crystal  symmetry  case  measured  method  result
Ge2N2O  Cmc21  +0.5% biaxial strain in the (001) plane  Ge2N2O (Cmc21): a = 9.312, b = 5.755, c = 5.105 Å (time-of-flight neutron diffraction, on the paper's own axes)  DFT-PBE  a 9.507 Å; lattice constant b 5.879 Å; c 5.190 Å; density ρ 4.334 g/cm³; mean nearest-neighbor separation 1.818 Å; shortest O–neighbor distance in the first coordination shell 1.794 Å
hcp Sn  P63/mmc  started as hcp  Sn (phase not stated): density = 7.3 g/cm³ (293 K, higher of two allotrope values)  DFT-r2SCAN  density ρ 7.294 g/cm³; mean nearest-neighbor separation 3.320 Å; a 3.419 Å; c 5.339 Å; shortest distance between tin and a neighbouring atom 3.320 Å